Computed values

| crystal | space group | method | result | expt. |
|---|---|---|---|---|
| Mg2Si5N8 | Cc | the RPA on the volume (on r²SCAN's orbitals) | RPA equilibrium volume 11.27 Å³/atom | - |
| monoclinic Li4Ni3V3Sb2O16 | Cm, monoclinic | r²SCAN+U | crystallographic density Dx 4.98 g/cm^3; energy relative to competing phases 44 meV per atom | - |
| monoclinic Mg4ZnO5 | C2/m, monoclinic | HSE | mean atomic volume 9.4 Å³/atom | - |
| orthorhombic SrMnSnS4 | Fdd2, orthorhombic | HSE | calculated direct band gap 3.05 eV | - |
| (101) tetragonal NaPd5Si2 surface | I4/mmm, tetragonal | r²SCAN | E_surf 1.00 J/m2 | - |
| omeiite (OsAs2) | Pnnm, orthorhombic | G₀W₀@r²SCAN | smallest direct quasiparticle gap from G0W0 on top of r2SCAN 1.29 eV; Eg,dir − Eg (G0W0 on r2SCAN) 0.28 eV | - |
| trigonal Sc3Fe8Al | P3m1, trigonal | r²SCAN with spin-orbit coupling in second variation | orbital contribution μL to the moment of the most magnetic atom in r²SCAN 0.040 μ_B | - |
| (110) tetragonal TiRe2 surface | I4/mmm, tetragonal | r²SCAN | E_surf 3.11 J/m2 | - |
| monoclinic cobalt dihydroxide | C2/m, monoclinic | r²SCAN+U+rVV10 | magnetic moment 0.00 μB per atom | - |
| trigonal CaAg2Te2 | P-3m1, trigonal | HSE | calculated bandgap energy 1.79 eV | - |
| (111) monoclinic Hg2InBi5 surface | Cm, monoclinic | r²SCAN+rVV10 | E_surf 0.43 J/m2 | - |
| tetragonal Ca2IrIn8 | P4/mmm, tetragonal | the RPA on formation and cohesion (on r²SCAN's orbitals) | cohesive energy in the random-phase approximation 3.06 eV/atom | - |
| monoclinic YPS | P2_1/m, monoclinic | HSE | calculated bandgap energy 7.09 eV | - |
| orthorhombic Li3AgSe2 | Ibam, orthorhombic | r²SCAN | magnetic moment 0.00 μB per atom | - |
| tetragonal Ti2As | I4/mmm, tetragonal | r²SCAN | crystallographic density Dx 5.94 g/cm^3; atomisation energy per atom 5.01 eV/atom; density of states at the Fermi level 0.603 per eV per atom | - |
| monoclinic Rb2GeS3 | C2/m, monoclinic | r²SCAN | crystallographic density Dx 3.03 g/cm^3; energy relative to competing phases -29 meV per atom; atomisation energy per atom 3.49 eV/atom | - |
| monoclinic Sc5Se2 | C2/c, monoclinic | r²SCAN | G 26 GPa; E-modulus 69 GPa | - |
| beta-gallium oxide hydroxide | - | r²SCAN | mean atomic volume 7.9 Å³/atom | GaO(OH) (Pnma): volume = 8.19 Å³/atom (diffraction) |
| monoclinic magnesium metaborate | C2/c, monoclinic | HSE | calculated direct band gap 9.12 eV | - |
| inverse perovskite Yb3SnO | - | r²SCAN+rVV10 | crystallographic density Dx 10.26 g/cm^3; energy relative to competing phases -70 meV per atom; atomisation energy per atom 4.44 eV/atom; density of states at the Fermi level 0.44 per eV per atom | - |
| tetragonal MnCoAl5 | P4/mmm, tetragonal | r²SCAN | mean atomic volume 14.7 Å³/atom | - |
| CaRuO3 | Pnma | r²SCAN | max. atomic moment 1.13 μ_B; μ_0M_s 0.41 T; unsigned degree of spin polarisation at EF 100 %; FM stabilisation energy against the most favourable competing order 35 meV per magnetic atom | - |
| Sc3TiO6 | R-3 | r²SCAN | mean atomic volume 11.7 Å³/atom | - |
| ZnVP2S6 | C2 | HSE | calculated bandgap energy 2.98 eV | - |